K<sub>2</sub>Na<sub>2</sub>O<sub>4</sub>Pb (space group C2/m, no. 12); DFT-HSE06; volume: 16.9 Å³/atom
monoclinic As<sub>2</sub>Te<sub>3</sub>, -2% biaxial strain in the (001) plane; PET-MAD-S 1.6+D3(BJ) (machine-learned potential); volume: 28.6 Å³/atom; vs measured: unstrained As2Te3 (C2/m): volume = 28.25 Å³/atom (diffraction)
AgAlSe<sub>2</sub> (space group P3m1, no. 156); revTPSS; volume: 21.2 Å³/atom; vs measured: AgAlSe2 (I-42d): volume = 23.83 Å³/atom (diffraction)
Zr2Ag3 (space group P4/nmm), +2% biaxial strain in the (100) plane; DFT-PBEsol; volume: 18.9 Å³/atom
B4NPAs2 (space group P-4m2); GFN1-xTB (tight binding); volume: 11.0 Å³/atom
AlHfNb<sub>2</sub> (space group P4/mmm, no. 123); DFT-HSE06; volume: 18.5 Å³/atom
Na2PtSe2 (space group Cmc21), +1.2% uniaxial strain along [010]; DFT-PBEsol; volume: 22.4 Å³/atom
AsCaNZn (space group P4/nmm, no. 129); DFT-HSE06; volume: 17.4 Å³/atom
Al<sub>3</sub>MoRu<sub>4</sub> (space group P4/mmm, no. 123); DFT-r2SCAN; volume: 13.6 Å³/atom
MoPt2-type Pt<sub>2</sub>V (space group Immm, no. 71); PET-OMat-S (machine-learned potential); volume: 14.7 Å³/atom; vs measured: volume = 14.39 Å³/atom (diffraction)
Mg<sub>2</sub>O<sub>6</sub>ScW (space group R3, no. 146); r2SCAN+D3(BJ)-ATM; volume: 10.8 Å³/atom
SSb<sub>2</sub>Sn<sub>2</sub>Te<sub>4</sub> (space group P-3m1, no. 164); DFT (LDA); volume: 29.2 Å³/atom
Mg4Sb2O (space group I4/mmm); DFT-HSE06; volume: 19.2 Å³/atom
Si3GeSn2 (space group P3m1); DFT-HSE06; volume: 25.2 Å³/atom
Ga<sub>3</sub>Ru<sub>2</sub> (space group I4/mmm, no. 139), -0.75% uniaxial strain along [100]; MACE-MPA-0 (machine-learned potential); volume: 14.2 Å³/atom
β-MoB2 (space group R-3m); r2SCAN-L; volume: 9.2 Å³/atom; vs measured: MoB2 (P6/mmm): volume = 8.36 Å³/atom (diffraction)